Q: What does r2SCAN+U give for the (110) surface of SrCoGe2O6 (space group C2/c) (ending in O over CoO, from the bulk band edges)?
A: The ionization energy is 6.6 eV.

Task: estimate the HSE06 result for the (010) surface of orthorhombic SrSnO3 (space group Pnma) (ending in O over Sn, from the bulk band edges).
Answer: ionization energy 6.9 eV
Experiment gives SrSnO3 (Pnma) an ionisation energy of 8.024 eV (film, 11 nm, in situ UPS).

Q: What does r2SCAN+rVV10 give for an Ag2CdSiTe4(0 0 1) slab (space group I-42m, #121) (a half-occupied layer of Ag termination above 2 Te, from the bulk band edges)?
A: The ionization energy is 4.8 eV.

Task: estimate the HSE06 result for a Sn2SiS4(1 0 0) slab (space group P21/c, #14) (Sn termination above S, from the bulk band edges).
Answer: ionization energy 5.4 eV

Task: estimate the r2SCAN result for a chalcopyrite AgGaSe2(1 1 0) slab (Se termination above AgGa, from the bulk band edges).
Answer: ionization energy 5.7 eV

Task: estimate the r2SCAN+U result for the (011) surface of SrMn(SeO3)2 (space group P21/c) (ending in O over Mn, from the bulk band edges).
Answer: ionization energy 5.8 eV

Q: What does r2SCAN+rVV10 give for a trigonal Mg3Bi2(10-11) slab (Mg termination above Bi, from the bulk band edges)?
A: The ionization energy is 3.6 eV.

Q: What does HSE06 give for a LaAg2InF8(1 0 1) slab (space group P2/m, #10) (F termination above F and 2 F, from the bulk band edges)?
A: The ionization energy is 8.2 eV.